Computed values

Calculations on C3H3N7S3 (space group P-1) (at 3 GPa) with HISS yield a computed Eg^dir of 1.632 eV.

With evGW@r²SCAN, we obtain for In₂SSe₂ (space group R3m) a computed Eg^dir of 1.264 eV.

With HSE06, we obtain for FeBiTe (space group P2₁/c) a computed Eg^dir of 0.937 eV.

With r2SCAN, we obtain for HgBiAsSe (space group R3m) a computed Eg^dir of 0.557 eV.

Calculations on Pb₃SnS₄ (space group C2/c) (-0.5% uniaxial strain parallel to [001]) with HSE06 yield a computed Eg^dir of 0.483 eV, an E_strain of 0.146 meV/atom and a uniaxial stress σ (positive in tension) of -0.349 GPa.

With r²SCAN+D3(BJ), we obtain for Sc₆S₂Se₂Te₅ (space group C2/m) a computed Eg^dir of 0.961 eV.

With SOGGA11-X, we obtain for GaCuSO (space group R3m) a computed Eg^dir of 3.159 eV.

Calculations on alpha-AgSbS₂ (space group C2/c) (under biaxial strain of +1.2% in the (100) plane) with HSE06@PBE yield a computed Eg^dir of 2.317 eV. In experiments on unstrained AgSbS2 (miargyrite, C2/c), the band gap is 1.7 eV.

With HSE06+D3, we obtain for SiHBr₃ (space group P6₃) (pressure: 4 GPa) a computed Eg^dir of 5.653 eV.

With B1WC, we obtain for Cs₂Cu₂ZrTe₄ (space group C222) a computed Eg^dir of 2.025 eV and a median of the energy distribution of optical transitions of 5.302 eV.

Calculations on Mo₃S₄Se₂ (space group Cm) (+3% equibiaxial strain in (001), other strain components zero) with rev-vdW-DF2 yield a computed Eg^dir of 1.180 eV.

Calculations on SrCaHf₂O₆ (space group P4/mmm) with MS2 yield a computed Eg^dir of 4.343 eV.

With HSE06+D3, we obtain for GeBr₃ (space group R-3) (at the lattice parameters of SiBr₃) a computed Eg^dir of 3.918 eV.

With DSH, we obtain for Ta2O5 (space group Cmmm) a computed Eg^dir of 5.272 eV. Measurements on Ta2O5 (Amm2) find a band gap of 4.0 eV (powder, diffuse reflectance).

With evGW0@r²SCAN, we obtain for Na₂Se₅ (space group C2/m) a computed Eg^dir of 1.847 eV and a median of the energy distribution of optical transitions of 3.714 eV.

With evGW0@PBEsol, we obtain for Tl₅Br₄I (space group C2/m) a computed Eg^dir of 3.230 eV.

With B3LYP, we obtain for In₂Al₃P₅ (space group R3m) a computed Eg^dir of 2.782 eV.

With r²SCAN0, we obtain for C₁₂H₄Br₄O₂ (space group P2₁/c) (pressure: 2 GPa) a computed Eg^dir of 2.289 eV.

Calculations on alpha-N (space group Pa-3) (-2.4% uniaxial strain parallel to [110]) with TASK yield a computed Eg^dir of 8.482 eV. Measurements on N2 (Pa-3) find an optical gap of 8.5 eV (film, 6 K, VUV absorption).

Calculations on Pb₃Hg₂Zn₃S₈ (space group P3m1) with HSE06 yield a computed Eg^dir of 1.483 eV.

Calculations on YAB (YAl₃B₄O₁₂) with HSE06 yield a computed Eg^dir of 7.472 eV. In experiments on YAl3B4O12 (R32), the optical gap is 7.29 eV (vacuum-ultraviolet transmission cutoff).

With HSE06, we obtain for BSb (space group P42/mnm) (+2.4% shear strain between [110] and [001]) a computed Eg^dir of 1.315 eV, a hole conductivity effective mass (directional harmonic mean) of 0.276 mₑ, an E_strain of 2.679 meV/atom and a τ of 1.896 GPa.

Calculations on Sr2PbB3P3O15 (space group C2) with HSE06 yield a computed Eg^dir of 6.859 eV.

With HSE06, we obtain for Rb5CuBiP (space group R3m) a computed Eg^dir of 1.120 eV.